DFT results

Crystal; Symmetry; System; Functional; Remark; Bulk modulus [GPa]; measured
ZnCdAs4; F222; 1 + 1 superlattice; PET-MAD-S 1.6+D3(BJ) (machine-learned potential); -; 48; -
A-type Y2O3; P-3m1; -; SevenNet-0 (machine-learned potential); -; 141; Y2O3 (Ia-3): bulk modulus = 146 GPa (powder, equation of state)
LaSc2Si; Cmcm; -; PET-MAD-S 1.6 (machine-learned potential); -; 58; -
Co2Ni3Pt3Al4; Pc; superlattice, 2/2 stacking; EAM (force field); doubtful: it relaxed to a cell whose proportions differ from the given one's by over 8%; 152; -
Cs3CuAgI; P4/mmm; superlattice, 1/1 stacking; MACE-MPA-0 (machine-learned potential); -; 9; -
Co3Ni3Pt2; Pmmm; 1 + 1 superlattice; GGA-PBEsol; -; 243; -
V3Cr3Sn2; R-3; superlattice, 2/2 stacking; SevenNet-0 (machine-learned potential); -; 166; -
W4B3C3; C2/m; superlattice, 2/2 stacking; PET-OMat-S (machine-learned potential); -; 288; -